First-principles data

| Compound | Space group | System | Method | Remark | Calculated smallest direct gap [eV] | measured |
|---|---|---|---|---|---|---|
| triclinic ZrZn4GeSi2N8 | P1 | - | PW91 | - | 2.749 | - |
| osarsite (OsAsS) | P21/c | - | HSE06 | - | 2.241 | - |
| rhombohedral TiMgO3 | R3c | same cell size and shape as MgSiO3 | LDA | - | 3.782 | unstrained TiMgO3 (geikielite, R-3): band gap = 3.7 eV |
| GaS | - | nanosheet | PBEsol | - | 2.812 | - |
| Bi4PO4I | C2/m | - | HSE06@PBE | - | 0.838 | - |
| orthorhombic HfZrO4 | Cmmm | same cell size and shape as ZrTiO4 | PBE | - | 3.818 | - |
| α-quartz SiO2 | P3221 | -0.8% (0001) biaxial strain | PBE0@PBE | - | 8.640 | unstrained SiO2 (P42/mnm): optical gap = 8.75 eV (single crystal, 290 K, optical absorption threshold) |
| MoWTe4 | - | nanosheet, +2% uniaxial strain along the shortest lattice vector | r2SCAN | doubtful: the gap is so narrow that the bands may be crossed or inverted | 0.110 | - |
| rhombohedral Ru4GeSi3 | R3 | +1.5% uniaxial strain parallel to [0001] | PBEsol | - | 0.242 | - |
| LiBO2 | P21/c | -1% biaxial strain in the (001) plane | GLLB-SC | - | 9.624 | unstrained LiBO2 (P21/c): optical gap = 7.56 eV (vacuum-UV transmission cutoff) |
| tetragonal VTaLi2O6 | P4/m | - | MS2 | - | 1.307 | - |
| cubic ZnCd3Se4 | P-43m | - | PBE+D3(BJ) | - | 0.718 | - |
| Cd4S3Se | P3m1 | - | HSE06@PBE | - | 1.625 | - |
| monoclinic GeSi11 | C2 | sheared by +1.5% between the [100] and [010] axes | GFN1-xTB (tight binding) | - | 0.468 | - |
| AgCuTa2O6 | R32 | +1% uniaxial strain along [0001] | PBEsol | - | 0.777 | - |
| HgIn2S4 | P-42m | - | LDA | - | 0.973 | HgIn2S4 (Fd-3m): smallest direct gap = 1.75 eV (optical reflection) |